Simulation summary

## TiTa4Mo (P-1)
WC results
density of states within about 0.4 eV of the Fermi level: 1.253 states/eV per atom

## LaZn3Si (Fmm2)
LDA results
density of states within about 0.4 eV of the Fermi level: 0.286 states/eV per atom

## AlPt (P4/mmm)
vdW-DF-C09 results
density of states within about 0.4 eV of the Fermi level: 0.332 states/eV per atom

## Y3GaN (Pm-3m)
r2SCAN results
density of states within about 0.4 eV of the Fermi level: 0.372 states/eV per atom

## W2InGaO8 (Imm2), at 6 GPa
AM05 results
density of states within about 0.4 eV of the Fermi level: 0.438 states/eV per atom

## LaFe2C2 (Fmmm)
r2SCAN results
density of states within about 0.4 eV of the Fermi level: 0.699 states/eV per atom

## NbCo2Si2 (I4/mmm)
PBEsol results
density of states within about 0.4 eV of the Fermi level: 0.594 states/eV per atom
highest zone-centre vibration of the computed cell: 561.7 cm⁻¹

## Zn3Ge3P3SbAs2 (Cm)
vdW-DF-cx results
density of states within about 0.4 eV of the Fermi level: 0.091 states/eV per atom

## NbNi3 (Fmmm)
LDA results
density of states within about 0.4 eV of the Fermi level: 0.484 states/eV per atom

## MnGa4 (Im-3m), P = 8 GPa
PBEsol results
density of states within about 0.4 eV of the Fermi level: 0.421 states/eV per atom
highest zone-centre vibration of the computed cell: 392.1 cm⁻¹
largest spin moment on one atom: 0.856 μB
measured: MnGa4 (Im-3m): ordered moment 0.8 μB (for Mn, at 1.5 K, by neutron powder diffraction, on a polycrystal)

## FePt (Fddd)
r2SCAN results
density of states within about 0.4 eV of the Fermi level: 0.669 states/eV per atom
spin polarisation near the Fermi level: -59.71 %
largest spin moment on one atom: 3.272 μB
measured: FePt (CuAuI type, P4/mmm): ordered moment 2.8 μB (for Fe, 300 K, ordered, moment parallel to c, neutron diffraction)

## LuHf3Pd4 (Cm)
HSE06 results
density of states within about 0.4 eV of the Fermi level: 0.514 states/eV per atom
energy of mixing from LuPd and HfPd in the Cmcm structure: 23.24 meV/atom